## CaLaMg₄Cu₄ intermetallic (P-1)
HSE06 results
cell volume per atom: 22.1 A^3/atom

## lanthanum ruthenium chromium silicide (LaRuCrSi₂) (I-4m2)
AM05 results
electronic DOS in a window of about ±0.2 eV centered on the Fermi energy: 0.525 states/eV per atom
spin polarisation near the Fermi level: 20.80 %
maximum local spin moment: 2.099 μB

## Fe3Rh5 (P4/mmm)
PET-OMat-S (machine-learned potential) results
remark: without LO-TO splitting
top zone-centre optical mode: 272 1/cm

## orpiment (As₂S₃), -3.6% axial strain in the [001] direction
HSE06+D3(BJ) results
calculated minimum direct band gap: 2.995 eV
experiment: unstrained As2S3 (phase not stated): smallest direct gap 2.9 eV (single crystal, optical absorption and reflectivity)

## lanthanum copper oxide (La₄CuO₇) (C2/m), pressure: 20 GPa
PBEsol+DMFT results
maximum dynamically screened moment of a d shell in the paramagnetic state: 0.090 μB
highest instantaneous on-site magnetic moment of the d electrons: 0.754 μB
quasiparticle mass renormalization: 1.423

## strontium lead hafnium oxide (SrPbHf₂O₆) (Imm2)
HSE06+BSE results
reflectance (589 nm): 16.83 %
refractive index at 589 nm: 2.391

## GaAl₃P₄S₁₂Se₄ (P1), -0.5% isotropic strain within the (001) plane
PBEsol results
cell volume per atom: 22.7 A^3/atom

## Fe3B (I-42m), -3.6% biaxial strain in the (100) plane
HSE06 results
remark: doubtful
energy difference ΔE with respect to the unstrained lattice: 19.11 meV atom⁻¹
mean in-plane stress (negative in compression): -9.176 GPa

## zirconium titanium oxide (Zr₃TiO₈) (P-43m), pressure: 5 GPa
TM results
remark: doubtful
electron effective mass m*: 2.77 m_e

## CaBaSbBr (R-3m)
HSE06 results
electron effective mass m*: 0.59 m_e

## MoAl₅ intermetallic (R-3c)
r2SCAN results
density: 4.215 g/cm³
average distance from each atom to its closest neighbor: 2.711 angstrom
a: 4.904 angstrom
c: 26.20 angstrom
shortest interatomic distance involving Mo: 2.712 angstrom
experiment: a = 4.951, c = 26.23 Å (diffraction); MoAl5 (phase not stated): density 3.981 g/cm³ (X-ray)

## FePt₄Zn intermetallic (P4/mmm), -1.5% isotropic strain within the (001) plane
PBEsol results
net spin moment: 0.58 μB/atom

## cesium rubidium oxide (CsRbO₂) (C2), C2 ordering, 62% unlike pairs
SevenNet-l3i5 (machine-learned potential) results
ΔEf: -1.00 eV/atom

## iridium tin selenide (IrSnSe₄) (P2/m)
r2SCAN+D3(BJ)-ATM results
calculated band gap: 0.00 eV

## Zr5CrN6 (C2/m)
PBEsol results
remark: not the ground state
polycrystalline longitudinal sound velocity: 7.996 km/s
transverse elastic wave velocity in the polycrystal: 4.554 km/s
Debye temperature (elastic): 671.2 K

## C₄H₁₀Cl₂N₁₀Zn (C2/c), pressure: 16 GPa
r2SCAN results
calculated minimum direct band gap: 4.489 eV

## hafnium tantalum chromium carbide (HfTa₂CrC₄) (C2/m)
MACE-MPA-0 (machine-learned potential) results
ΔEf: -0.55 eV/atom

## hexagonal close-packed Mg, (0001) in-plane biaxial strain of +3%, no out-of-plane cell relaxation
r2SCAN results
remark: doubtful
electronic DOS in a window of about ±0.2 eV centered on the Fermi energy: 0.363 states/eV per atom
energy difference ΔE with respect to the unstrained lattice: 11.64 meV atom⁻¹

## indium hafnium lead telluride (In₄Hf₃PbTe₄) (Pm)
BEEF-vdW results
remark: doubtful: it includes the strain energy of another functional's geometry
ΔEf: 0.06 eV/atom

## Cu3Pd3In2SnSb (Pm), +1% biaxial strain in the (001) plane
PBEsol results
electronic DOS in a window of about ±0.2 eV centered on the Fermi energy: 0.284 states/eV per atom
mean in-plane stress (negative in compression): 1.835 GPa

## silver calcium chloride (Ag₂CaCl₄) (C2/m), in the Ag₂CaBr₄ lattice
GFN1-xTB (tight binding) results
K0: 9 GPa

## Al₄PtNiCo₄Ir₂Ti₄ (I-42m), under uniaxial strain of +2% in the [001] direction, other dimensions fixed
PBEsol+DMFT results
maximum dynamically screened moment of a d shell in the paramagnetic state: 0.758 μB
highest instantaneous on-site magnetic moment of the d electrons: 1.562 μB
quasiparticle mass renormalization: 2.200

## C₆H₁₀Br₂HgN₂S₄ (P-1)
DD-PBE0 results
calculated minimum direct band gap: 5.197 eV

## manganese molybdenum nitride (Mn₂MoN) (R3m), +1% isotropic strain within the (11-20) plane
r2SCAN results
remark: doubtful
cell volume per atom: 11.5 A^3/atom

## scandium gallium fluoride (Sc₂GaF₉) (P-3m1)
PBEsol results
remark: doubtful
electron effective mass m*: 3.93 m_e

## CS2 (P42/mnm)
optB88-vdW results
calculated minimum direct band gap: 2.731 eV

## Zr₄HfC₄P (I4/mmm)
LDA results
electronic DOS in a window of about ±0.2 eV centered on the Fermi energy: 0.209 states/eV per atom

## B3 MgSe
HSE06 results
calculated minimum direct band gap: 3.652 eV
experiment: band gap 4.0 eV (zincblende)

## In₄GaP₄Bi (R3m)
r2SCAN results
ΔEf: -0.29 eV/atom

## Mo₂RuCo intermetallic (P4/mmm)
PBEsol results
ΔEf: 0.02 eV/atom

## lithium mercury aluminum selenide (LiHg₂AlSe₄) (I-4)
TASK results
harmonic mean of the directional hole effective masses: 0.497 m_e

## In4NP2As (P3m1)
GFN1-xTB (tight binding) results
remark: without LO-TO splitting
top zone-centre optical mode: 409 1/cm